DFT results

| formula | space group | case | functional | remark | result | experiment |
|---|---|---|---|---|---|---|
| Cd3ZnS2Te2 | Cmm2 | Ga substituting for Zn, 1 in 4 | DFT-PBE | - | calculated width of the largest electronic gap close to EF 0.422 eV; calculated gap between the highest occupied and lowest unoccupied levels 0.000 eV | - |
| hexagonal lanthanum oxysulphide | - | neutral V_La center, supercell size: 30 atoms | DFT-PBEsol | doubtful: the moment doesn't fit the electron count, so bands are partly filled on this k-mesh | total magnetization of the cell 2.579 μ_B; largest single-site spin moment (m_max) 0.316 μ_B | - |
| ordered Sn0.2Si0.8C | R3m | - | MACE-MPA-0+D3(BJ) (machine-learned potential) | - | Hill-averaged shear modulus GH 131.1 GPa; Hill Young's modulus EH 324.3 GPa; elastic stiffness coefficient c11 391.6 GPa; elastic stiffness coefficient c12 119.6 GPa; elastic stiffness coefficient c13 85.49 GPa; elastic stiffness coefficient c33 485.4 GPa | - |
| Zn2TeS | P-4m2 | - | DFT-r2SCAN | - | V/N 23.8 Å³/atom | - |
| TaP | P-6m2 | (11-20) surface, 8.3 Å film | DFT-PBE | - | work function Φ 4.18 eV | - |
| AlCl3 (aluminium trichloride) | C2/m | two-dimensional structure, 2-layer stack | PBE0@PBE | - | electron affinity 1.64 eV | - |
| In2Al2P3As | P1 | neutral V_Al center (next to 4 P), biaxial ε∥ = +0.5%, (001) plane in the ordered lattice's basis, cell size 32 atoms, μi at pure-element values | DFT-PBEsol | - | ΔEf 4.92 eV | - |
| pyrochlore silver metaantimonate | - | - | DFT-HSE06 | - | calculated width of the largest electronic gap close to EF 1.899 eV; calculated gap between the highest occupied and lowest unoccupied levels 1.899 eV | band gap = 2.3 eV (powder, spectroscopic ellipsometry) |
| Sc3C2F | P-3m1 | (11-20) face, t_film = 5.0 Å | DFT-HSE06 | - | ionization potential 3.63 eV | - |
| LaCoCuSi2 | I-4m2 | - | DFT-PBEsol | - | lattice parameter along the a axis 4.078 Å; cell parameter along the c axis 9.702 Å | - |
| GaAl6BP8 | P-42m | - | PBEsol0 | - | calculated width of the largest electronic gap close to EF 2.701 eV; calculated gap between the highest occupied and lowest unoccupied levels 2.701 eV | - |
| TaW2Mo2 | C2/m | (100) face, t_film = 12.9 Å | DFT (LDA) | doubtful: it includes the strain energy of another functional's geometry | surface energy γ 4.02 J/m² | - |
| epsilon-Ag3Sn | - | (100) face, t_film = 4.8 Å | DFT-PBEsol | - | work function Φ 4.43 eV | - |
| Si3As3N | P6_3/m | (0001) face, t_film = 9.6 Å | PET-MAD-S 1.6 (machine-learned potential) | - | surface energy γ 0.12 J/m² | - |
| ordered Sc0.6Ga0.4N | R-3m | - | DFT-r2SCAN | - | formation enthalpy -1.36 eV per atom | - |
| cubic gallium mononitride | - | (110) face, t_film = 9.5 Å | DFT-PBEsol | - | calculated band-gap energy 1.60 eV | bulk GaN (cubic, F-43m): band gap = 3.23 eV (300 K) |
| Heusler TiRu2Al | - | (110) face, t_film = 8.5 Å | DFT-PBE | - | density of states N(E) averaged over approximately EF ± 0.2 eV 0.687 states/eV per atom | - |
| AlSb | F-43m | (110) surface, 19.8 Å film | DFT-PBE | - | surface energy γ 0.55 J/m² | - |
| CaPtSi3 | I4mm | Sc substituting for Ca, 1 in 5 | DFT (LDA) | - | density of states N(E) averaged over approximately EF ± 0.4 eV 0.300 states/eV per atom | - |
| BiSb3Se4Te2 | - | neutral Se vacancy (site 3 of 4) in a sheet, 20-atom cell | HSE06@PBE | - | calculated width of the largest electronic gap close to EF 0.730 eV; calculated gap between the highest occupied and lowest unoccupied levels 0.730 eV | - |
| SiGe | P21 | B substituting for Si (site 7 of 8), 1 in 16 | DFT-PBE | doubtful | substitution energy 0.79 eV | - |
| InGa2AlO6 | Cm | - | DFT-PBEsol | - | V/N 11.1 Å³/atom | - |
| ordered Ga0.5Al0.5Sb | R3m | (11-20) face, t_film = 4.3 Å | DFT (LDA) | - | ionization potential 5.14 eV | - |
| InGaAl2S6 | Cm | (010) face, t_film = 5.5 Å | DFT-PBE | - | electron affinity 4.00 eV | - |
| ordered Ga0.2Al0.8P | Imm2 | (100) face, t_film = 5.8 Å | DFT-PBEsol | - | surface energy γ 1.04 J/m² | - |
| CsCl-type HfRu | - | (110) face, t_film = 11.3 Å | DFT-PBEsol | - | surface energy γ 2.58 J/m² | - |
| PdNiGeSi | Pmm2 | (110) face, t_film = 7.0 Å | DFT-PBEsol | - | surface energy γ 0.96 J/m² | - |
| ScRuP | P-62m | - | DFT (LDA) | - | calculated band-gap energy 0.00 eV | - |
| chalcopyrite beryllium silicon nitride | - | (110) face, t_film = 10.1 Å | DFT-HSE06 | - | calculated band-gap energy 3.73 eV | - |
| NbW3S4Se4 | R3m | - | PBE+D3(BJ) | doubtful | density of states N(E) averaged over approximately EF ± 0.4 eV 0.265 states/eV per atom | - |
| Pb5S4Se | R-3m | (11-20) surface, 8.4 Å film | DFT-PBE | doubtful: it includes the strain energy of another functional's geometry | surface energy γ 0.23 J/m² | - |
| In2GaSb3 | P3m1 | - | DFT-PBE | - | calculated gap between the highest occupied and lowest unoccupied levels 0.000 eV | - |